rVV10 run on C2H3AuClN in P21/m, at 1.5 GPa finished: cell volume per atom = 12.8 Å3/atom
r²SCAN run on CsCl-type FeAl finished: cell volume per atom = 11.6 Å3/atom [experimental value: volume 12.32 Å³/atom (diffraction)]
r²SCAN run on RhBiSe in P213, at 3 GPa finished: cell volume per atom = 20.7 Å3/atom
PBEsol run on tetragonal As1 Bi1 Ca2 O1 Sr2 in No. 107, under biaxial strain of +3% in the (110) plane finished: cell volume per atom = 27.4 Å3/atom
rVV10 run on orthorhombic C1 Te2 in No. 60, under biaxial strain of +0.8% in the (001) plane finished: cell volume per atom = 34.0 Å3/atom
rev-vdW-DF2 run on rhombohedral C1 S14 in No. 166, at 1.5 gigapascals finished: cell volume per atom = 22.7 Å3/atom [experimental value: C1 S14 (R-3m) at ambient pressure: volume 25.30 Å³/atom (diffraction)]
PBEsol run on MgCrFe2B4 in Pmmm finished: cell volume per atom = 8.9 Å3/atom
PBEsol run on hexagonal In1 P3 Ti4 in No. 194 finished: cell volume per atom = 16.4 Å3/atom
r²SCAN run on trigonal As3 In4 N1 in No. 156, uniaxial strain ∥ [0001]: +1% finished: cell volume per atom = 25.2 Å3/atom
GAM run on hexagonal As1 C2 Se1 Sn4 in No. 187 finished: cell volume per atom = 20.2 Å3/atom
r²SCAN run on Mg5SSe4 in Immm finished: cell volume per atom = 19.8 Å3/atom
PBEsol run on rhombohedral Al2 As1 In4 P3 Sb2 in No. 146 finished: cell volume per atom = 26.8 Å3/atom
PET-MAD-S 1.6 (machine-learned potential) run on cubic As1 Na3 S4 in No. 217 finished: cell volume per atom = 21.9 Å3/atom
PBEsol run on orthorhombic ordered Zn0.5Cd0.5S0.25Se0.5Te0.25 in No. 38 finished: cell volume per atom = 25.6 Å3/atom
LDA run on Lu4NO3 in Pm-3m finished: cell volume per atom = 12.3 Å3/atom
PBEsol run on orthorhombic Ag1 Hf1 Pt6 in No. 38 finished: cell volume per atom = 15.5 Å3/atom
rev-vdW-DF2 run on monoclinic S1 Se1 V1 in No. 8, alternating spin-up and spin-down (010) planes finished: cell volume per atom = 18.1 Å3/atom
PBEsol run on rhombohedral Al1 Cr2 O6 Y1 in No. 146, R3 configuration, 50% heteroatomic pairs (remark: not the ground state) finished: cell volume per atom = 10.1 Å3/atom
r²SCAN run on rhombohedral C1 Si1 Sn2 in No. 160 finished: cell volume per atom = 19.7 Å3/atom
HSEsol run on tetragonal C1 Pb2 Sc4 in No. 139 finished: cell volume per atom = 21.0 Å3/atom
MACE-MPA-0 (machine-learned potential) run on rhombohedral Ga1 Ni1 O6 Si2 in No. 146, R3 configuration, 23% heteroatomic pairs finished: cell volume per atom = 11.4 Å3/atom
r²SCAN run on monoclinic Cu1 S3 Sn1 Y1 in No. 11, under biaxial strain of +1.5% in the (001) plane finished: cell volume per atom = 22.5 Å3/atom
MACE-MPA-0 (machine-learned potential) run on Pb2CdSnSe2S2 in Pm, -0.8% biaxial strain in the (100) plane finished: cell volume per atom = 26.1 Å3/atom
SevenNet-0 (machine-learned potential) run on trigonal Mn3 Se2 Te4 Zn3 in No. 156 finished: cell volume per atom = 28.9 Å3/atom